Calculated properties

formula	space group	case	experimental value	theory	remark	result
CdI2	P-3m1	free-standing 2D crystal, layer count 1	-	MACE-MPA-0+D3(BJ) (machine-learned potential)	-	cleavage energy Ecl 0.2 J m-2
Hf5Co2Sb	Fmmm	Zr substituting for Hf (3-fold site), 1 in 20	-	HSE06	doubtful: it includes the strain energy of another functional's geometry	energy of substitution -0.1 eV
TiMo2Ga2(100) surface	P4/mbm	thickness t = 6.7 Å	-	HSE06	-	theoretical VBM–CBM gap 0.0 eV
trigonal BiF3	-	-	BiF3 (Fm-3m): volume 12.09 Å³/atom (295 K, diffraction)	SevenNet-0 (machine-learned potential)	-	atomic volume 13 Å^3/atom
K3Ta2NbO9	Cmmm	neutral vacancy on the tantalum sublattice, calculated in a cell of 30 atoms	-	TM	-	net spin magnetic moment per cell 5 μB; largest atomic spin magnetic moment 0.843 μB
ordered Cd0.75Zn0.25Se	Amm2	indium at the cadmium position (site 2 of 2), 1-in-12 replacement	-	HSE06	-	theoretical largest eigenvalue gap in the neighborhood of the Fermi level 1.324 eV; theoretical energy gap between occupied and unoccupied states 0.000 eV
PbCdOCl2	P21/c	(010) surface, 12.0 Å film	-	PBEsol	-	E_vac − E_VBM 6.9 eV
CaIrNiP2	I-4m2	-	-	r²SCAN+rVV10	-	theoretical VBM–CBM gap 0.0 eV
Hf2Zr3Se4Te6	Cm	-	-	vdW-DF3-opt2	doubtful: it includes the strain energy of another functional's geometry	formation enthalpy -1.1 eV per atom
MgMnF4(010) surface	C2/c	thickness t = 10.8 Å	-	WC	-	CBM depth below vacuum 3.0 eV
KNi2TeSe	Cmcm	-	-	LDA	doubtful: it includes the strain energy of another functional's geometry	enthalpy of mixing ΔH_mix from the I4/mmm end members KNi2Te2 and KNi2Se2 -0.676 meV/atom
ScV2AlO6	R3	neutral vacancy on the oxygen sublattice (site 2 of 2), 40-atom supercell, elemental reference states	-	r²SCAN	doubtful: the run may have ended in a false, metastable or unconverged electronic or spin state	E_f 5.9 eV
TiCuAl	I4mm	neutral vacancy on the copper sublattice, 27-atom supercell, elemental reference states	-	PET-OMAD-S (machine-learned potential)	-	E_f 1.2 eV
Sr2Pd4SnGe3	P-4m2	-	-	PBEsol	-	atomic volume 20 Å^3/atom
hexagonal Ga2S3	P61	tellurium at the gallium position (site 1 of 2), 1-in-12 replacement	undoped Ga2S3 (Cc): band gap 3.2 eV	r²SCAN	-	theoretical largest eigenvalue gap in the neighborhood of the Fermi level 0.756 eV; theoretical energy gap between occupied and unoccupied states 0.000 eV
W2Sn2Te3S5	P1	-	-	LDA	-	theoretical VBM–CBM gap 0.0 eV
Ta3B2	P4/mbm	antimony at the tantalum position (12-fold site), 1-in-18 replacement	-	r²SCAN	-	lattice parameter along the a axis 6.191 angstrom; c lattice constant 3.299 angstrom; ⟨d⟩ from the doped site to its 12 NNs 2.781 angstrom; relative change in volume per atom 0.649 %
SrPdAgAs2(100) surface	P4/nmm	thickness t = 4.4 Å	-	MS-B86bl	-	D(E) averaged from about 0.2 eV below to about 0.2 eV above EF 0.433 states/eV per atom
SrPd4Si2	P42/mnm	-	-	PBEsol	-	bulk modulus B 141 GPa
Ba3Ge2Si2	Immm	neutral Ge interstitial, 35-atom cell	-	r²SCAN+SOC	-	D(E) averaged from about 0.4 eV below to about 0.4 eV above EF 0.416 states/eV per atom
VRh3	Pm-3m	Fe substituting for V, 1 in 8	-	r²SCAN	-	D(E) averaged from about 0.4 eV below to about 0.4 eV above EF 0.706 states/eV per atom; degree of spin polarisation around EF 4.54 %; net spin magnetic moment per cell 4.797 μB; largest atomic spin magnetic moment 3.509 μB
BaSiTe3	P-1	-	-	LDA	doubtful: it includes the strain energy of another functional's geometry	formation enthalpy -0.7 eV per atom
Al8PAs5Sb2	Cm	neutral vacancy on the aluminum sublattice (site 5 of 8), 32-atom supercell, elemental reference states	-	r²SCAN+D3(BJ)-ATM	doubtful	E_f 3.1 eV
Nb4GaC2P	P-6m2	neutral vacancy on the carbon sublattice, calculated in a cell of 32 atoms	-	r²SCAN+rVV10+SOC	-	D(E) averaged from about 0.4 eV below to about 0.4 eV above EF 0.394 states/eV per atom